At the r2SCAN+rVV10 level, Y4Ru3In (#123) shows a D(E) averaged from about 0.2 eV below to about 0.2 eV above E_F of 0.557 states/eV per atom.
According to LDA, Ca2YAuO6 (#225) has a V/N of 13.2 Å³/atom.
At the HISS level, Sr2NbO4 (I4/mmm) (at 10 GPa) shows a theoretical VBM–CBM gap of 0.00 eV.
At the AM05 level, ordered Sn0.6Ge0.4 (#44) (at 0.5 GPa) shows a V/N of 29.9 Å³/atom.
At the PET-OMat-S (machine-learned potential) level, Cr2Ga (#139) shows a lowest zone-center optical phonon frequency (negative if imaginary) of 197.9 cm^-1.
At the HSE06+BSE level, CaCl2 (R-3m) (remark: doubtful: the reference from which the result counts may be unsound) shows a lowest direct exciton binding energy of 1.055 eV.
According to HLE17, Cd2SnSSe2 (#156) has an electron band mass of 0.85 m0.
At the r2SCAN level, Pb2SnSTe2 (#156) (+0.8% biaxial strain in the (0001) plane) shows a V/N of 31.6 Å³/atom.
According to r2SCAN, MgCd3S3Se (#156) (+2.4% biaxial strain in the (0001) plane) has a lowest zone-center optical phonon frequency (negative if imaginary) of 34.43 cm^-1, an average high-frequency dielectric constant of 5.162 and an orientationally averaged refractive index in the long-wavelength limit of 2.272.
At the r2SCAN level, hafnium indium carbide MAX phase (#194) shows a room-temperature resistivity of 12.4 μΩ-cm. Experimentally, it has a resistivity of 20 μΩ cm (polycrystal, 295 K).
According to r2SCAN+SOC, Ti2SiGe (P2/m) has a D(E) averaged from about 0.2 eV below to about 0.2 eV above E_F of 0.521 states/eV per atom.
At the HSE06 level, NdCu2Ge2 (#139) shows a theoretical VBM–CBM gap of 0.00 eV.
According to HSEsol+SOC, Mo2RhC (#194) has a D(E) averaged from about 0.2 eV below to about 0.2 eV above E_F of 0.562 states/eV per atom.
At the PBEsol level, Ba2MgS3 (Immm) shows a bulk modulus of 49 GPa.
According to PBEsol, MgP2 (I4122) has a theoretical VBM–CBM gap of 1.20 eV.
At the PBEsol level, ZnAlInTiO6 (#146) shows an ε(0) of 21.1.